Calculated properties

| formula | space group | system | method | remark | result | lab value |
|---|---|---|---|---|---|---|
| iron nickel boride (FeNiB2) | No. 31 | (100) surface plane, 7.7 Å film | LDA | doubtful | density of states within about 0.2 eV of the Fermi energy 0.558 states/eV per atom | - |
| Mn | No. 225 | (311) surface plane, 13.6 Å film | LDA | doubtful: it includes the strain energy of another functional's geometry | specific surface energy 3.77 J/m2 | - |
| platinum silicide (Pt2Si) | No. 62 | - | PBEsol | - | density of states within about 0.4 eV of the Fermi energy 0.146 states/eV per atom | - |
| In2PAs | No. 8 | neutral In vacancy (VIn) (site 5 of 6), 24-atom cell | PBE | - | average outward relaxation of the first-neighbor shell around the defect -0.184 angstrom; maximum host-atom displacement Δr_max 0.296 angstrom | - |
| orthorhombic MgGeN2 | No. 33 | (100) surface plane, 13.7 Å film | HSE06@PBE | - | theoretical E_gap 2.70 eV | MgGeN2 (Pna21): band gap 4.28 eV (film, optical transmittance) |
| NiAs-type PtPb | - | (10-10) surface plane, 11.4 Å film | PET-MAD-S 1.6 (machine-learned potential) | - | specific surface energy 0.70 J/m2 | - |
| cerium ruthenium silicide (CeRu2Si2) | No. 139 | Ni substituting for Si (NiSi), 25% Ni | PBEsol | doubtful | density of states within about 0.4 eV of the Fermi energy 1.376 states/eV per atom; largest atomic spin magnetic moment 0.000 μB | - |
| Co-Pd compound Co3Pd2 | - | (001)-oriented film, about 8 Å thick ({210} on the underlying cubic axes), with Ni for the outermost Pd | WC | - | density of states within about 0.2 eV of the Fermi energy 1.336 states/eV per atom; spin polarization near EF -75.78 %; largest atomic spin magnetic moment 1.868 μB | - |
| hexagonal CdSe | - | - | PBEsol | - | lattice parameter a 4.308 angstrom; lattice constant c 7.031 angstrom | a = 4.3, c = 7.007 Å (wurtzite) |
| cadmium tin telluride (CdSn2Te3) | No. 164 | - | r²SCAN | - | lattice parameter a 4.461 angstrom; lattice constant c 10.77 angstrom | - |
| InBNP | No. 156 | (11-20) surface plane, 8.4 Å film | MACE-MPA-0 (machine-learned potential) | - | specific surface energy 0.50 J/m2 | - |
| gallium aluminum arsenide (Ga5AlAs6) | No. 6 | neutral As vacancy (VAs) (site 4 of 6), 24-atom cell, from the pure elements | PBEsol+D3(BJ) | doubtful: it includes the strain energy of another functional's geometry | formation energy E_f 3.21 eV | - |
| hafnium titanium silicide (HfTiSi4) | No. 6 | - | r²SCAN | - | volume 15.2 Å^3/atom | - |
| Hf3Si3N8 | No. 44 | - | PBE | - | effective mass of electrons 0.46 m_e | - |
| In2CTe | No. 160 | (11-20) surface plane, 6.0 Å film | PBE | - | mean nearest-neighbour (NN) spacing 2.360 angstrom; slab thickness d between the centres of the outermost atoms 4.808 angstrom; minimum nearest-neighbour distance 2.146 angstrom | - |
| Ga2AlSb3 | P3m1 | neutral Al vacancy (site 1 of 2), 36-atom cell, from the pure elements | PBEsol | doubtful | formation energy E_f 2.04 eV | - |
| Ti-Mo-Co compound TiMoCo6 | No. 187 | neutral Co vacancy (VCo) (site 1 of 2), 24-atom cell, from the pure elements | SevenNet-0 (machine-learned potential) | - | formation energy E_f 1.49 eV | - |
| Si3CGe2 | No. 119 | Al substituting for Si (AlSi) (next to 4 Ge), 16.7% Al | PBE+D2 | doubtful | density of states within about 0.4 eV of the Fermi energy 0.210 states/eV per atom | - |
| brucite-type H2ZnO2 | - | - | PET-MAD-S 1.6+D3(BJ) (machine-learned potential) | - | volume 7.9 Å^3/atom | H2ZnO2 (P212121): volume 10.69 Å³/atom (diffraction) |
| molybdenum platinum nickel silicide (Mo2Pt4NiSi5) | No. 6 | - | r²SCAN | - | lattice parameter a 5.479 angstrom; lattice parameter b 3.426 angstrom; lattice constant c 9.375 angstrom | - |
| rock-salt ZrC | Fm-3m | (001) surface, 14.1 Å film | LDA | - | density of states within about 0.2 eV of the Fermi energy 0.135 states/eV per atom | - |
| Hf2S3Se | Cm | sheet, 3 layers | PBE0@PBE | - | electron affinity χ 4.45 eV | - |
| In | I4/mmm | - | PBEsol | - | volume 25.8 Å^3/atom | volume 25.49 Å³/atom (diffraction) |
| HfGe2Si3N8 | No. 8 | - | LDA | doubtful: the cell and its end members may not have kept one structure | mixing energy relative to Ge3Si3N8 and Hf3Si3N8 in the Imm2 structure 71.49 meV/atom | - |
| Al2PAs | R3m | neutral Al vacancy (next to 1 As and 3 P), 28-atom cell | PBE+D3 | doubtful: the moment doesn't fit the electron count, so bands are partly filled on this k-mesh | theoretical widest gap in the density of states around EF 1.367 eV; theoretical gap between the highest occupied and lowest unoccupied levels 0.000 eV | - |
| NaLiAu2I2Br4 | P1 | - | r²SCAN | - | lattice parameter a 6.789 angstrom; lattice parameter b 7.298 angstrom; lattice constant c 7.696 angstrom | - |
| Ti-Ni-Al compound TiNiAl4 | No. 38 | (010) surface plane, 7.8 Å film | LDA | - | theoretical E_gap 0.00 eV | - |
| rubidium palladium platinum carbide (Rb4PdPtC4) | No. 12 | - | PET-OMat-S+D3(BJ) (machine-learned potential) | - | polycrystalline transverse sound velocity 1.922 km s⁻¹; Debye temperature ΘD from the average sound velocity 215.6 K | - |
| alpha-PbO2-type TiO2 | - | (001) surface plane, 12.2 Å film | PBEsol | - | electron affinity χ 4.47 eV | TiO2 (phase not stated): electron affinity 4 eV |
| Ag3Cl2F | No. 139 | - | PBE | - | incompressibility 42 GPa | - |
| magnesium cadmium copper oxide (MgCdCu2O4) | No. 6 | - | PBEsol | - | density of states within about 0.4 eV of the Fermi energy 0.575 states/eV per atom; spin polarization near EF -25.76 %; largest atomic spin magnetic moment 0.362 μB | - |
| Ge2SSe | No. 26 | nanosheet, 3 layers | optB88-vdW | - | cleaving energy 0.53 J/m2 | - |